DFT results

MgHg2Te3 (I-4m2, No. 119) was studied in DFT (PBEsol), where its volume equals 34.2 Å³ per atom.
rock-salt aluminium nitride was studied in PW91, where its volume equals 8.5 Å³ per atom. In the lab, AlN (P63mc) shows a volume of 10.43 Å³/atom (diffraction).
GaIn3N4 (P-43m) was studied in revPBE, where its lowest optical phonon at the zone centre (negative if imaginary) equals 109.2 cm⁻¹.
Within PBE+D3(BJ), Ga2TeSe (R3m, No. 160) (-0.75% (0001) biaxial strain) is found to have a lattice constant a of 3.909 Å, a lattice constant c of 24.41 Å, a density of 5.339 g/cm³, a mean distance to the nearest neighbour of 2.508 Å, a shortest distance from Se to its first shell of neighbours of 2.521 Å and a longest distance from Se to its first shell of neighbours of 2.521 Å.
Within Stillinger-Weber (force field), a sheet of WMoSe4 (-1.2% biaxial strain in its plane) is found to have an energy relative to the unstrained cell of 4.270 meV/atom and a mean in-plane stress, positive in tension of -1.844 N/m.
Within DFT (PBEsol), Ga3PAs2 (Imm2, No. 44) is found to have a volume of 21.8 Å³ per atom.
Within PET-OMAD-S (machine-learned potential), Mg3Cd4S2Se5 (R3m) is found to have a bulk modulus of 51 GPa.
InCu2 (P-3m1) was studied in DFT (PBE), where its density equals 8.200 g/cm³, its mean distance to the nearest neighbour equals 2.626 Å, its lattice constant a equals 2.993 Å, its lattice constant c equals 6.314 Å and its mean distance from the In site to its 12 nearest neighbours equals 2.910 Å.
Within r2SCAN+rVV10, palladium (Fm-3m, No. 225) is found to have a volume of 14.7 Å³ per atom. In experiments on it, the volume is 14.75 Å³/atom (diffraction).
Within r2SCAN meta-GGA, SnGe (Pmma) (remark: doubtful) is found to have a density of states within about 0.2 eV of the Fermi level of 0.060 states/eV per atom.
InGa2N3 (P3m1, No. 156) was studied in DFT (PBEsol), where its calculated band gap equals 0.30 eV.
Within PET-OMat-S (machine-learned potential), RuMn2Pd (P4/mmm, No. 123) (remark: doubtful: it relaxed to a cell whose proportions differ from the given one's by over 8%) is found to have an elastic constant C44 of 84.94 GPa and a highest zone-centre vibration of the computed cell of 241.8 cm⁻¹.
TiSSe (P3m1, No. 156) was studied in PBE+D3(BJ), where its volume equals 19.4 Å³ per atom.
Ga2AlBP4 (Pmm2) was studied in r2SCAN+D3(BJ), where its formation energy equals 0.11 eV per atom.
Within DFT (PBE), In6Te7 (P21/m) (remark: doubtful: it includes the strain energy of another functional's geometry) is found to have a formation energy of -0.24 eV per atom.
Li2TaNbO6 (R-3, No. 148) (ε_[11-20] = -1%, uniaxial) was studied in DFT (PBEsol) (remark: doubtful), where its hole mass (harmonic mean over directions) equals 1.669 m_e.